compound; symmetry; system; lab value; method; result
Ca4Sb2S; I-42d; +1% biaxial strain in the (001) plane, other dimensions held; -; HSE12s; computed E_gap 1.8 eV
orthorhombic CoMnGe; -; +2.25% shear strain between [100] and [001]; unstrained CoMnGe (Pnma): ordered moment = 3.54 μB (for Mn, 1.2 K, neutron powder diffraction); r²SCAN; "mean density of states in a window of roughly ±0.4 eV centred on E_F 0.354 states/eV per atom; electron spin polarization in an energy window around E_F -8.88 %; highest spin magnetic moment among all atomic sites 3.445 Bohr magnetons"
Ga3Se4; R-3m, #166; -; -; rev-vdW-DF2; atomic volume 22 Å3/atom
C18H12N4; P-1, #2; at 1.5 GPa; -; DD-r2SCANH; computed direct gap E_g,dir 2.694 eV
ZrS3; P21/m, #11; -; a = 5.134, b = 3.636, c = 9.003 Å (powder XRD, on the paper's own axes), density = 3.82 g/cm³; HSE06+D3; "unit-cell edge length a 5.123 Å; cell length b 3.620 Å; lattice parameter c 9.164 Å; ρ 3.688 g cm⁻³; average nearest-neighbor distance 2.321 Å; angle β between the conventional lattice vectors a and c 96.80 degrees"
PbMgBa6O2; Fm-3m, #225; +2% biaxial strain in the (001) plane; -; HSE; computed E_gap 0.0 eV
PtTi2SiGe; Cmmm, #65; -; -; r²SCAN; relative energy vs. Pmc21 ordering 5.759 meV atom⁻¹
CsTlCu2Br4; I222; -; -; PET-MAD-S 1.6+D3(BJ) (machine-learned potential); "isotropic shear modulus μ (Hill approximation) 4.94 GPa; VRH-averaged elastic modulus E 13.09 GPa; Poisson's ratio (Hill) 0.326; polycrystalline P-wave velocity 1.967 km/s; aggregate shear-wave velocity V_S 0.999 km/s; Debye temperature from elastic constants 104.0 K"